Calculated properties

## VMoS₄ (P6̄m2, hexagonal), -0.8% biaxial strain in the (0001) plane
PBE+D3(BJ) results
DOS near EF (about ±0.2 eV): 0.321 states/eV per atom
DOS spin polarization near EF: -31.62 %
highest spin moment of any atom: 0.587 μB
E(ε) − E(0): 1.788 meV atom⁻¹
mean in-plane stress (negative in compression): -2.074 GPa

## NbAs (I4₁md, tetragonal)
DFT-PBE results
remark: without LO-TO splitting
maximum zone-center phonon frequency (no LO-TO splitting): 261 cm^-1
experiment: highest zone-centre phonon = 268.2 cm⁻¹ (non-centrosymmetric body-centred tetragonal (NbAs type), single crystal, 300 K, polarized micro-Raman)

## ordered W₀.₅Mo₀.₅Ge₀.₅Si₁.₅ (Amm2, orthorhombic), +0.5% biaxial strain in the (100) plane
DFT-PBEsol results
largest Si–ligand distance in the first coordination shell: 2.717 Å
strain perpendicular to the (100) plane: -0.175 %

## Pb4TeSe3 (Pm-3m), -3.6% uniaxial strain along [111]
optB86b-vdW results
E(ε) − E(0): 5.053 meV atom⁻¹
axial stress under uniaxial loading (tensile positive): -1.336 GPa

## SnHfZnMgO₆ (R3, rhombohedral), +1.2% uniaxial strain along [0001]
DFT-PBEsol results
calculated VBM–CBM gap: 3.1 eV

## PHF₂ (P2₁2₁2₁, orthorhombic), -0.75% biaxial strain in the (001) plane
vdW-DF-cx results
E(ε) − E(0): 0.179 meV atom⁻¹
mean in-plane stress (negative in compression): -0.350 GPa

## ordered W₀.₅Mo₀.₅SSe (P3m1, trigonal), +1% biaxial strain in the (0001) plane
PBE+D3(BJ) results
harmonic average of the effective mass of holes over crystal directions: 0.712 m0

## ordered NaTa₀.₅Nb₀.₅O₃ (P4/mmm, tetragonal)
HSE06@PBE results
calculated VBM–CBM gap: 3.6 eV

## In₂Ni₃Sb₂ (C2/m, monoclinic), +1.5% shear strain between [100] and [010]
PET-OMAD-S (machine-learned potential) results
E(ε) − E(0): 0.428 meV atom⁻¹
τ: 0.518 GPa

## ordered Sn₀.₁₂₅Si₀.₈₇₅ (Pm, monoclinic), -1.5% biaxial strain in the (001) plane, other dimensions held
PET-MAD-S 1.6 (machine-learned potential) results
E(ε) − E(0): 5.741 meV atom⁻¹
mean in-plane stress (negative in compression): -2.909 GPa

## Ge4STe3 (Pm)
DFT (LDA) results
formation enthalpy: -0.1 eV atom⁻¹

## L12 Ni₃Pt (Pm3̄m, cubic)
vdW-DF-cx results
atomic volume: 12 Å3/atom